Crystal  Symmetry  System  Method  Remark  VBM depth below vacuum [eV]  experiment
InSb3STe5  Cm  sheet, 2 layers  r2SCAN+D3(BJ)  doubtful  5.19  -
ZrS2  Fd-3m  (001) surface, 10.3 Å film  MS-B86bl  -  5.87  ZrS2 (P-3m1): ionisation energy = 6.9 eV (single crystal, (001) face, photoemission threshold)
(111)-oriented Mg2Si surface  Fm-3m  7.3 Å film  r2SCAN meta-GGA  -  3.48  -
(100)-oriented LaAgO surface  P4/nmm  8.0 Å film  DFT-LDA  -  2.99  -
ordered WS1.4Se0.6  Cm  free-standing 2D crystal, 1 layer  DFT-LDA  doubtful  5.87  -
SnAt2  P6_3mc  free-standing 2D crystal, 1 layer  rVV10  -  5.63  -
(010)-oriented NaO surface  Immm  4.8 Å film  DFT (PBEsol)  -  3.49  -
(010)-oriented Sr2ZrSnO6 surface  P2_1/c  5.8 Å film  SG4  -  4.84  -